PET-OMAD-S (machine-learned potential) gives CsRbAu2 (P4/mmm) an energy of formation of -0.1 eV per atom.

r²SCAN predicts that W3CrSi2C6 (P3m1) has an energy of formation of 0.3 eV per atom.

rVV10 gives SnGeSi (P3m1) an energy of formation of 0.1 eV per atom.

HSE06 predicts that BaSr2Cu (P4mm) (remark: doubtful: it includes the strain energy of another functional's geometry) has an energy of formation of 0.0 eV per atom.

MACE-MPA-0+D3(BJ) (machine-learned potential) predicts that ordered LuTa0.5Nb0.5O4 (I-4) has an energy of formation of -3.4 eV per atom.

PET-OMat-S (machine-learned potential) gives LuTi2InC (P4/mmm) an energy of formation of -0.5 eV per atom.

MACE-MPA-0 (machine-learned potential) gives InSiO3 (P-31m) an energy of formation of -2.0 eV per atom.

PET-OMAD-S (machine-learned potential) predicts that Pt3In2Cu (P-3m1) has an energy of formation of -0.1 eV per atom.

vdW-DF3-opt2 predicts that ScZrRhCu (F-43m) has an energy of formation of -0.6 eV per atom.

HSE06 gives ordered ScZr0.5Ti0.5Au4 (I4/mmm) an energy of formation of -0.7 eV per atom.

r²SCAN gives MgHf2Zr (P4mm) an energy of formation of 0.0 eV per atom.

HSE06 gives Ni2TaPO7 (Cm) (remark: not the ground state) an energy of formation of -2.2 eV per atom.

PBEsol predicts that MnCo3Se4 (P-43m) has an energy of formation of -0.3 eV per atom.

MACE-MPA-0 (machine-learned potential) gives ordered YCo2Al0.5Ga1.5 (Amm2) an energy of formation of -0.4 eV per atom.

r2SCAN+SOC predicts that WVC2 (P31m) has an energy of formation of 0.0 eV per atom.

TM predicts that Ca3ZnAl3Ga2 (P-62m) (remark: doubtful: it includes the strain energy of another functional's geometry) has an energy of formation of -0.3 eV per atom.

PET-MAD-S 1.6 (machine-learned potential) gives D019 Ti3Al an energy of formation of -0.3 eV per atom. When it is measured, the formation enthalpy is -100 kJ/mol.

PET-OMat-S (machine-learned potential) predicts that Ti3NbZn2 (P4/mmm) has an energy of formation of -0.1 eV per atom.

SevenNet-0 (machine-learned potential) gives HfZrTiO6 (P3m1) (remark: doubtful: it includes the strain energy of another functional's geometry) an energy of formation of -3.1 eV per atom.

LAK gives HfZr3H8 (I4/mmm) (remark: doubtful: it includes the strain energy of another functional's geometry) an energy of formation of -0.6 eV per atom.

rSCAN predicts that HfZn2 (P6/mmm) has an energy of formation of -0.3 eV per atom.

PET-OMAD-S (machine-learned potential) predicts that Ti3MoRu2 (Cmmm) has an energy of formation of -0.5 eV per atom.

r2SCAN+rVV10 gives BaNbP2O8 (C2/m) an energy of formation of -2.8 eV per atom.

r²SCAN predicts that KCdSb (P4/nmm) (remark: doubtful: it includes the strain energy of another functional's geometry) has an energy of formation of -0.5 eV per atom.